Calculations on the neutral La_{Mg} defect in Mg3La3TlGa2 (space group P3) (27-atom cell, from the pure elements) with LDA (remark: doubtful: it includes the strain energy of another functional's geometry) yield a ΔE_f of 0.7 eV.
With SevenNet-l3i5 (machine-learned potential), we obtain for the Ge_{As} defect in ordered Cd0.5Zn0.5As2 (space group F222) (1 in 16) an energy of substitution of 0.4 eV.
With RPBE, we obtain for ordered GeTe0.75S0.25 (space group Pm-3m) a ΔE_f of 0.0 eV atom⁻¹.
Calculations on Na6ZnSe2S2 (space group Cmc2_1) with LDA (remark: doubtful: it includes the strain energy of another functional's geometry) yield a ΔE_f of -1.1 eV atom⁻¹.
With PBE, we obtain for W substituting for Ti in TiCo2Be (space group Fm-3m) (12.5% W) (remark: doubtful) a DOS near E_F (about ±0.4 eV) of 0.387 states/eV per atom.
Calculations on the Bi_{Ge} defect (next to 2 Ge, 2 Ni and 4 Pd) in PdNiGeSi (space group Pm) (1 in 8) with PET-OMAD-S (machine-learned potential) yield an energy of substitution of 1.3 eV.
Calculations on Na2RuO3 (space group C2/m) with MACE-MPA-0 (machine-learned potential) yield a volume of 12 Å³ per atom. In experiments on Na2RuO3 (C2/c), the volume is 11.30 Å³/atom (diffraction).
Calculations on Al4N3As (space group Amm2) with PBEsol yield a DOS near E_F (about ±0.4 eV) of 0.103 states/eV per atom.
Calculations on a sheet of W2Te3S with HSE06 yield a conduction band minimum below the vacuum level of 3.6 eV.
With PBE, we obtain for the Sb_{Pb} defect in a sheet of lead dibromide (11.1% Sb) an electron work function of 4.4 eV.
With PBE, we obtain for Ba4ZrTiSn2O12 (space group I4/mmm) a m_e* of 0.29 m₀.
Calculations on wolfram with PBE yield a length of lattice vector a of 3.183 angstrom, a D_calc of 18.94 g cm⁻³, an avg. NN distance r_NN of 2.756 angstrom and a W–neighbour distance averaged over the 8 closest atoms of 2.756 angstrom. Measurements on it find a = 3.165 Å (bcc, 298 K) and a density of 19.3 g/cm³ (cubic).